crystal; symmetry; case; theory; computed band gap [eV]; expt.
Ag2GeS3; #36; structure relaxed at the r²SCAN level; PBEsol with ACBN0's U's; 1.23; optical gap = 2.04 eV (extrapolated as for an indirect gap, at an unstated temperature, by diffuse reflectance, on a polycrystalline sample)